| Compound | Space group | Method | G [GPa] | Tensile modulus [GPa] | Poisson's coefficient ν | Density [g/cc] | Bulk modulus B [GPa] | Universal anisotropic index | observed |
|---|---|---|---|---|---|---|---|---|---|
| C18H14CuN8 | P-1 | r2SCAN+rVV10 | 3.7 | 10.0 | 0.35 | 1.55 | 8.4 | 12 | - |
| Mn2Pt5Cu | I4/mmm | DFT (r2SCAN) | 94.5 | 247 | 0.31 | 16.4 | 215 | 0.46 | - |
| LaY2Ga4 | Immm | DFT (r2SCAN) | 53.2 | 128 | 0.21 | 5.90 | 72.1 | 0.13 | - |
| LaY2ScP4 | P2/m | DFT (r2SCAN) | 58.2 | 143 | 0.23 | 4.34 | 86.8 | 0.38 | - |
| Ba4SiP4 | P-43n | r2SCAN+rVV10 | 23.0 | 59.1 | 0.28 | 4.22 | 45.4 | 0.43 | - |
| YMoB4 | Pbam | DFT (r2SCAN) | 200 | 460 | 0.15 | 5.96 | 221 | 0.04 | - |
| EuCdPb | P63mc | DFT (r2SCAN) | 27.8 | 68.1 | 0.23 | 8.99 | 40.1 | 0.31 | - |
| SrRh6Si4 | P-6m2 | DFT (r2SCAN) | 92.8 | 241 | 0.30 | 8.39 | 199 | 0.17 | - |
| CaScAgAu | P4mm | DFT (r2SCAN) | 25.3 | 67.3 | 0.33 | 7.40 | 65.6 | 0.10 | - |
| Ru2HfGa | P4/mmm | DFT (r2SCAN) | 94.9 | 248 | 0.31 | 12.4 | 216 | 0.08 | - |
| NbW4Mo | C2/m | DFT (r2SCAN) | 135 | 350 | 0.30 | 15.8 | 287 | 0.12 | - |
| BaPd5Ga2 | Immm | DFT (r2SCAN) | 39.6 | 105 | 0.32 | 9.06 | 98.9 | 0.31 | - |
| TiTe4 | P4/mcc | r2SCAN+rVV10 | 23.5 | 57.3 | 0.22 | 6.34 | 33.3 | 0.88 | - |
| LaBO3 | P-1 | DFT (r2SCAN) | 38.8 | 103 | 0.32 | 5.02 | 78.0 | 3.8 | LaBO3 (high-temperature monoclinic, P21/m): density 5.12 g/cm³ (X-ray density) |
| Zr5MoN6 | C2/m | DFT (r2SCAN) | 143 | 366 | 0.27 | 7.51 | 270 | 0.66 | - |
| V4Mo4Cr | I4/mmm | DFT (r2SCAN) | 88.8 | 234 | 0.32 | 8.36 | 211 | 0.51 | - |
| Hf6Sn2P | P-62m | DFT (r2SCAN) | 67.2 | 173 | 0.28 | 12 | 133 | 0.58 | - |
| MgScAlO4 | R3m | DFT (r2SCAN) | 80.9 | 211 | 0.30 | 3.54 | 180 | 0.06 | MgScAlO4 (rhombohedral YbFe2O4-type layered, R-3m): bulk modulus 143 GPa (300 K, high-pressure synchrotron powder XRD) |
| CaLa3Al8 | R3m | DFT (r2SCAN) | 46.5 | 113 | 0.22 | 4.21 | 67.3 | 0.04 | - |
| NaAu(IO3)4 | P1 | DFT (r2SCAN) | 15.0 | 36.8 | 0.23 | 5.40 | 20.9 | 1.4 | - |
| ordered ZrTe0.5Se1.5 | C2/m | r2SCAN+rVV10 | 21.2 | 51.6 | 0.22 | 5.56 | 25.1 | 3.0 | - |
| ScCoC2 | Amm2 | DFT (r2SCAN) | 104 | 264 | 0.27 | 5.10 | 175 | 0.76 | - |
| Cu5Ge | Cmmm | DFT (r2SCAN) | 45.0 | 123 | 0.36 | 8.98 | 151 | 2.8 | - |
| TlYSe2 | R-3m | r2SCAN+rVV10 | 26.8 | 67.3 | 0.26 | 6.56 | 45.9 | 0.78 | TlYSe2 (monoclinic): density 6.34 g/cm³ (X-ray) |
| Ba3Sr3Ag4 | Amm2 | DFT (r2SCAN) | 10.3 | 26.7 | 0.30 | 4.89 | 21.7 | 0.46 | - |
| SrCr2O4 | P21/m | r2SCAN+U | 76.7 | 196 | 0.28 | 5.03 | 149 | 0.52 | - |
| epsilon-Fe2N | P-31m | DFT (r2SCAN) | 88.7 | 227 | 0.28 | 6.90 | 171 | 0.02 | Fe2N (phase not stated): density 7.08 g/cm³ (X-ray density); Fe2N (ζ, Pbcn): bulk modulus 162 GPa |
| Sr3NiRhO6 | R-3c | r2SCAN+U | 58.2 | 150 | 0.29 | 5.88 | 120 | 0.29 | - |
| La2CoRuGe2 | P-4m2 | DFT (r2SCAN) | 37.3 | 94.2 | 0.26 | 7.57 | 61.7 | 1.8 | - |
| Y4PTe2Se | P2/m | r2SCAN+rVV10 | 46.2 | 115 | 0.25 | 5.75 | 75.9 | 1.1 | - |
| Zr2FeNi3 | R-3m | DFT (r2SCAN) | 77.3 | 199 | 0.29 | 8.08 | 158 | 0.19 | - |
| PbAlO(BO3) | Pnma | DFT (r2SCAN) | 53.4 | 133 | 0.25 | 6.32 | 77.7 | 3.2 | - |